We ran r2SCAN on Np2Ir2Si (I4/mmm) and found that its formation energy from the elements is -0.34 eV atom⁻¹. When Ge1 Pd3 (I4/mcm) is calculated with r2SCAN, the formation energy from the elements is -0.42 eV atom⁻¹. When Y6C2I7 (C2/m) is calculated with r2SCAN+rVV10, the formation energy from the elements is -1.30 eV atom⁻¹. When perovskite MgNi₃C is calculated with r2SCAN, the formation energy from the elements is -0.11 eV atom⁻¹. We ran r2SCAN+rVV10 on Ge1 N3 P1 (Cc) and found that its formation energy from the elements is -0.33 eV atom⁻¹. When Al1 Ga1 Hf1 (Imma) is calculated with r2SCAN, the formation energy from the elements is -0.49 eV atom⁻¹. We ran r2SCAN+U on Co1 F4 Pd1 (I4₁md) and found that its formation energy from the elements is -1.88 eV atom⁻¹. When B3 Ni6 Ti1 (P6₃mc) is calculated with r2SCAN, the formation energy from the elements is -0.34 eV atom⁻¹. We ran r2SCAN on HfMn2 (P63/mmc) (no spin) and found that its formation energy from the elements is 0.05 eV atom⁻¹. In experiments on HfMn2 (P63/mmc), the formation enthalpy is -61 kJ/mol (give or take 0.021, by direct synthesis calorimetry). We ran r2SCAN on F2 O2 U1 (R3̄m) and found that its formation energy from the elements is -3.47 eV atom⁻¹. Experiment gives it a formation enthalpy of -1653.5 kJ/mol (single crystal, 298.15 K, solution calorimetry). We ran HSE06 on Be1 N2 Si1 (P4̄m2) and found that its formation energy from the elements is -1.30 eV atom⁻¹. We ran r2SCAN+U on Cu1 Ni1 O4 Sr2 (I4/mmm) and found that its formation energy from the elements is -1.97 eV atom⁻¹. We ran r2SCAN+U on FeTiO4 (I41md) and found that its formation energy from the elements is -2.26 eV atom⁻¹. When Cu1 Hg1 Rb1 S2 (Cccm) is calculated with r2SCAN+rVV10, the formation energy from the elements is -0.58 eV atom⁻¹. When Fe4 Hf1 Si2 (P4₂/mnm) (NSP calculation) is calculated with r2SCAN, the formation energy from the elements is -0.15 eV atom⁻¹. We ran r2SCAN on Bi2 K2 Pd1 (Cmmm) and found that its formation energy from the elements is -0.37 eV atom⁻¹.